Computed values

Formula	Space group	System	Functional	Remark	Electron affinity χ [eV]	measured
CdZnSSe	R3m, #160	(112̄0) facet, 6.0 Å thick film	DFT-r2SCAN	-	3.83	-
ilmenite-type potassium metaantimonate	-	(101̄1) facet, 18.2 Å thick film	DFT-PBEsol	-	2.32	-
Pb2SSe	R-3m	(11-20) surface, 8.6 Å film	HSE06@PBE	-	3.31	-
InAlPAs	R3m, #160	(112̄0) facet, 4.1 Å thick film	DFT-PBEsol	-	3.76	-
InGaAlSb₃	Imm2, #44	(100) facet, 4.4 Å thick film	DFT-PBEsol	-	3.94	-
rhombohedral perovskite lanthanum aluminum oxide	-	(112̄0) facet, 10.7 Å thick film	PBE0	-	1.66	-
niningerite (magnesium sulphide)	-	(001) facet, 7.8 Å thick film	DFT-PBEsol	-	2.83	-
In₅P₃As₂	R3m, #160	(112̄0) facet, 4.2 Å thick film	DFT-PBEsol	-	3.65	-
SrCd₂As₂	P3̄m1, #164	(101̄1) facet, 3.4 Å thick film	DFT-PBEsol	-	3.19	-
zinc metasilicate	C2/m, #12	(100) facet, 14.9 Å thick film	DFT-PBE	-	5.00	-
Bi₂Sb₂S₃Te₃	Cm, #8	2D slab, number of layers: 1	r2SCAN+rVV10	doubtful	4.61	-
monoclinic aluminium niobate	-	(100) facet, 5.8 Å thick film	DFT-PBE	-	3.89	-
Y2Si2O7	-	(110) film, about 11 Å thick, with S for the outermost O	WC	-	2.50	-
AgCu2Al3O6	C2/m	(100) surface, 19.4 Å film	PBE+D3	doubtful	4.92	-
B1 lead(II) telluride	-	(001) facet, 12.9 Å thick film	rev-vdW-DF2	-	3.69	PbTe (Fm-3m): electron affinity = 4.6 eV (photoemission)
Cd2ZnS2Se	P3m1	(11-20) surface, 8.3 Å film	DFT (LDA)	-	4.46	-